Computed values

Ti2AlN (P63/mmc), -3% biaxial strain in the (0001) plane; DFT-PBEsol; strain normal to the (0001) plane 1.799 %
Li2TaNbO6 (C2), +1% biaxial strain in the (100) plane; DFT-r2SCAN; mean electron mass 2.40 electron masses
NiCoB2 (No. 38), (001) biaxial strain, ε = +3%; DFT-PBEsol (remark: doubtful); strain normal to the (001) plane -2.111 %
TiCuRbN2 (No. 115), +3% uniaxial deformation along [100]; DFT-PBEsol; volume 17 Å³ per atom
In2Rh4GdGe4 (No. 121); PBE+U; energy of formation -0.6 eV per atom
NiCO3 (R-3c), -0.5% biaxial strain in the (0001) plane; DFT-r2SCAN; volume 9 Å³ per atom [experiment: unstrained NiCO3 (R-3c): volume 8.98 Å³/atom (diffraction)]
MgZnIn4O8 (F-43m), -2% biaxial strain in the (001) plane; DFT-PBE; energy relative to the unstrained cell 6.671 meV/atom; mean in-plane stress, positive in tension -3.929 GPa
Ga2TaScAs2 (No. 22); DFT (LDA); energy of formation -0.5 eV per atom